Computed values

compound & space group & case & theory & average volume per atom [Å³/atom] & experiment \\
\hline
SrIrGa & Imma & - & r²SCAN & 19.8 & - \\
CsBaSb & P4/nmm & - & r²SCAN & 53.4 & - \\
BaCu2S2 & I4/mmm & - & HSE06 & 19.4 & BaCu2S2 (Pnma): volume 19.51 Å³/atom (diffraction) \\
Au1 Mn1 Pd1 & Imm2, #44 & - & r²SCAN & 15.8 & - \\
Ca3 Sn1 Te4 & R-3m, #166 & - & r²SCAN & 32.7 & - \\
Fe6 H2 In1 Ni1 & Fm-3m, #225 & - & r²SCAN & 10.5 & - \\
Cs3 Hg1 K1 Se3 & P31c, #159 & - & r2SCAN+rVV10 & 38.8 & - \\
Si(BO3)Cl & P-3 & - & vdW-DF-cx & 17.9 & - \\
Cs1 Te2 Ti1 & C2/m, #12 & - & r²SCAN & 34.4 & - \\
Bi1 Ca1 Ni2 Y4 & I4/mcm, #140 & - & r²SCAN & 25.2 & - \\
Ba1 Ca1 N4 Re2 & P4/mmm, #123 & - & r²SCAN & 14.4 & - \\
N2S6O3 & P1 & - & PBE+D3 & 19.9 & - \\
Nb1 Ni2 Sc1 Sn2 & I-42d, #122 & - & PBE & 18.6 & - \\
Li2WO4-IV & C2/c & - & r2SCAN+rVV10 & 9.9 & volume 10.36 Å³/atom (diffraction) \\
antimony sulfochloride & Pnma, #62 & - & r2SCAN+rVV10 & 25.3 & - \\
F6 Mg1 Mn1 Ni1 & Cm, #8 & - & PBE & 12.1 & - \\
Co1 Hf2 O5 & Cmcm, #63 & - & PBE & 13.6 & - \\
F6 In1 Ta1 & P-31c, #163 & - & PBE & 26.1 & - \\
beryllium silicon nitride & Pmc21, #26 & - & HSE06 & 8.2 & BeSiN2 (Pna21): volume 8.36 Å³/atom (diffraction) \\
cesium tetraiodogallate & Pnma, #62 & - & HSEsol & 47.5 & - \\
rubidium hexafluorozirconate & P-3m1, #164 & - & PBE & 18.7 & volume 17.60 Å³/atom (diffraction) \\
Na3ZnMnO5 & P1 & - & PBEsol & 13.8 & - \\
La4 O4 Se3 & Amm2, #38 & spin-restricted & r2SCAN+rVV10 & 20.9 & La4 O4 Se3 (Amm2): volume 21.02 Å³/atom (298 K, diffraction) \\
Be4 Ni4 Y1 & I4/mmm, #139 & - & r²SCAN & 11.2 & - \\
Au4 Cs3 Li1 & Pmmn, #59 & - & r²SCAN & 37.2 & - \\
MgSO4·H2O & C2/c & - & HSE06+D3 & 9.7 & volume 9.88 Å³/atom (diffraction) \\
Cd1 Fe1 S2 & R-3m, #166 & - & r²SCAN & 18.1 & - \\
Bi13 Cl15 O12 & P-1, #2 & spin-restricted & r2SCAN+rVV10 & 21.5 & - \\
Hf4 N1 Zr2 & C2/m, #12 & - & r²SCAN & 20.0 & - \\
YTa4C5 & I4/m & - & r²SCAN & 11.8 & - \\
KVCl3 & Pnma & - & r2SCAN+U & 25.3 & - \\
NaLi3(SO4)2 & P-1 & - & HSE06 & 12.2 & - \\